Calculated properties

Task: estimate the r²SCAN+U+rVV10 result for CuN2O6 (P-1).
Answer: mean atomic volume 12.4 Å³ per atom
When CuN2O6 (Pmn21) is measured, the volume is 12.92 Å³/atom (diffraction).

Q: What does r2SCAN give for Co6NbTe3 (P21/m)?
A: The mean atomic volume is 18.3 Å³ per atom.

Q: What does HSE06 give for Ti5O7N2 (C2/m)?
A: The mean atomic volume is 11.3 Å³ per atom.

Task: estimate the r2SCAN result for GaGe3Te4Ti4 (P-42m).
Answer: mean atomic volume 19.5 Å³ per atom

Q: What does PBEsol give for B6Ti5 (Cmmm)?
A: The mean atomic volume is 9.8 Å³ per atom.

Q: What does HSE06 give for Mg13O17Zn4 (I4/m)?
A: The mean atomic volume is 9.4 Å³ per atom.

Task: estimate the r²SCANh result for Hf16Ti7IrO47F (Amm2).
Answer: mean atomic volume 11.8 Å³ per atom

Task: estimate the r²SCAN+rVV10 result for Ni3Sb4Th3 (I-43d).
Answer: mean atomic volume 22.0 Å³ per atom

Task: estimate the PBEsol result for B2Nb2Si (Pmmn).
Answer: mean atomic volume 11.4 Å³ per atom

Task: estimate the r²SCAN+rVV10 result for ZrOSe (P4/nmm).
Answer: mean atomic volume 17.0 Å³ per atom

Task: estimate the r²SCAN+rVV10 result for Bi4MgS7 (P-3m1).
Answer: mean atomic volume 24.8 Å³ per atom

Q: What does r2SCAN give for Cr2Ti (I4/mmm)?
A: The mean atomic volume is 14.2 Å³ per atom.
When Cr2Ti (P63/mmc) is measured, the volume is 14.05 Å³/atom (diffraction).